Computed values

r2SCAN meta-GGA predicts that a (112̄0) slab of Y₄Ag₂InGa in R3̄m, rhombohedral (7.7 Å slab) has a mean nearest-neighbor separation of 3.047 Å, a distance between the top and bottom atomic planes of the slab of 5.623 Å and a minimum nearest-neighbour distance of 2.931 Å. MACE-MPA-0+D3(BJ) (machine-learned potential) predicts that Ga substituting for Cd in AgCuCdSiTe4 in I-4 (1 in 5) has a substitutional energy of 0.4 eV. DFT (PBEsol) gives ordered Sr₀.₂₅Ca₀.₇₅Se in Imma, orthorhombic a conduction-band effective mass of 0.37 m_0. DFT-LDA predicts that Cu₃AgAl₄O₈ in R3̄m, rhombohedral (remark: doubtful: it includes the strain energy of another functional's geometry) has an alloy formation enthalpy from the R3̄m parent compounds CuAlO₂ and AgAlO₂ of 10.04 meV/atom. HSE06 hybrid DFT predicts that a film, in (112̄0) orientation, of ditungsten carbide (thickness ~10 Å, V replacing the outermost W atoms) has a calculated E_gap of 0.0 eV. PET-MAD-S 1.6 (machine-learned potential) gives TiWN in I4₁md, tetragonal a lowest q = 0 optical phonon frequency ν_opt (minus sign if imaginary) of 132.8 cm^-1. r2SCAN meta-GGA predicts that a (100) slab of triuranium octaoxide in Cmmm, orthorhombic (3.5 Å slab) (remark: doubtful: the cell isn't fully relaxed) has a net magnetic moment μ of 0.2 μ_B/atom. r2SCAN meta-GGA predicts that Ni2Si in Fm-3m has an E_form of -0.4 eV atom⁻¹. When Ni2Si (Pnma) is measured, the formation enthalpy is -141 kJ/mol (thermochemical value of Oelsen and Samson-Himmelstjerna). r2SCAN meta-GGA gives YSn in P21/m a bulk modulus of 69 GPa. WC gives a (110) slab of Mn₂NiAl₃ in P4/mmm, tetragonal (5.9 Å slab) (remark: doubtful) a spin polarization near E_F of -31.54 %. DFT (PBEsol) gives a (10-10) film of Ta2W9Mo (about 8 Å thick ({211} on the underlying cubic axes), with Re for the outermost W) a DOS near E_F (about ±0.2 eV) of 0.851 states/eV per atom. HSE06 hybrid DFT gives Ti substituting for Ta in TaWGe in P31m (1 in 9) a DOS near E_F (about ±0.4 eV) of 0.320 states/eV per atom. HSE06+D3 gives a sheet of PdSe6I2 in P-1 (4 layers) a calculated minimum direct band gap of 1.753 eV. MACE-MPA-0+D3(BJ) (machine-learned potential) gives substitutional Nb on the Zn site (NbZn) in zinc-blende ZnTe (1 of 16 replaced) a substitutional energy of 2.4 eV. PET-MAD-S 1.6 (machine-learned potential) gives Hf₂GaC in R3̄m, rhombohedral a stiffness matrix element C44 of 73.17 GPa, a Poisson's ratio (Voigt–Reuss–Hill average) of 0.218, an aggregate compressional wave velocity V_P of 4.844 km s⁻¹, an aggregate shear-wave velocity V_S of 2.910 km s⁻¹ and a θ_D^el of 378.7 K. HSE06 hybrid DFT gives a neutral Ba vacancy defect (VBa) in BaYIn₂ in P4/mmm, tetragonal (32-site supercell, all Δμ = 0 relative to the elemental phases) (remark: doubtful: it includes the strain energy of another functional's geometry) an E_form of 1.8 eV. r2SCAN meta-GGA predicts that a neutral Rb interstitial in Rb2Mn3S4 in C2/m (36-atom cell) (remark: not the ground state) has a total spin magnetic moment of the cell of 59 Bohr magnetons and a maximum atom-resolved spin moment of 4.326 Bohr magnetons. HSE06 hybrid DFT gives a film, in (010) orientation, of Ag₂Cu₂TeO₆ (thickness t ≈ 9 Å (ordered-cell indices), Cr substitution at the outermost Cu sites) (remark: doubtful) a calculated E_gap of 0.3 eV. AM05 predicts that a neutral Se interstitial (Seᵢ) in La₆SnP₂Se₃ in P1̄, triclinic (supercell of 36 atoms) has a DOS near E_F (about ±0.4 eV) of 0.383 states/eV per atom. AM05 gives LaPdPt3Al3 in P2/m (remark: doubtful: it includes the strain energy of another functional's geometry) an E_form of -1.0 eV atom⁻¹. DFT (PBEsol) gives Mn₂₁Au₂C₆ in Cm, monoclinic (intermediate defect pair) (remark: doubtful) a DOS near E_F (about ±0.4 eV) of 1.064 states/eV per atom, a spin polarization near E_F of 1.51 %, a total spin magnetic moment of the cell of 7.134 Bohr magnetons, a maximum atom-resolved spin moment of 2.144 Bohr magnetons and a pair association energy (negative favors association) of -0.169 eV. r²SCAN+SOC predicts that a neutral In vacancy defect (VIn) in ScCo₂In in P4/mmm, tetragonal (32-site supercell, all Δμ = 0 relative to the elemental phases) has an E_form of 3.6 eV. DFT (PBEsol) gives a neutral Zr vacancy defect (VZr) (next to 3 N) in Zr₄Sn₂CN in P3̄m1, trigonal (supercell of 32 atoms) a DOS near E_F (about ±0.4 eV) of 0.403 states/eV per atom. HSE06 hybrid DFT predicts that a neutral Co vacancy defect (VCo) in a sheet of CoAlCl₆ (supercell of 32 atoms) has an ionization potential of 8.0 eV. r²SCAN+D3(BJ)-ATM gives substitutional As on the N site (AsN) in Ag₃NO₃Se in R3c, rhombohedral (1 of 4 replaced) a substitutional energy of -1.0 eV. DFT (PBEsol) predicts that a neutral Pb vacancy defect (VPb) (site 1 of 2) in PbSnSe₂ in P1̄, triclinic (supercell of 24 atoms) has a mean outward NN displacement Δr around the defect of 0.041 Å and a maximum change in position of a host atom of 0.120 Å. DFT (PBEsol) predicts that Ca₄Bi₂AsPO₁₂ in Cm, monoclinic has a low-frequency dielectric constant of 12. DFT (PBEsol) gives substitutional Ni on the Si site (NiSi) in zinc metasilicate in Ibam, orthorhombic (1 of 8 replaced) a total spin magnetic moment of the cell of 4 Bohr magnetons and a maximum atom-resolved spin moment of 1.982 Bohr magnetons. r2SCAN meta-GGA gives substitutional Ga on the Sb site (GaSb) in La₃Sb in Pm3̄m, cubic (1 of 8 replaced) a DOS near E_F (about ±0.4 eV) of 1.143 states/eV per atom. r2SCAN meta-GGA predicts that V substituting for Ti (next to 12 Co, 2 Ta and 2 Ti) in Ti2TaMoCo8 in Pmm2 (1 in 4) (remark: doubtful) has a DOS near E_F (about ±0.4 eV) of 1.024 states/eV per atom, a spin polarization near E_F of -17.26 %, a total spin magnetic moment of the cell of 25.75 Bohr magnetons and a maximum atom-resolved spin moment of 1.641 Bohr magnetons. DFT (PBEsol) predicts that a neutral Pd vacancy in Ba3Pd4Au4 in I-42m (33-atom cell) (remark: doubtful: the average over energy may be far from the value at the Fermi level itself, and can even change the other way) has a DOS near E_F (about ±0.4 eV) of 0.251 states/eV per atom. DFT (PBEsol) gives the (001) surface of Ca2NbN3 in C2/c (7.9 Å film) a specific surface energy of 1.5 J/m^2.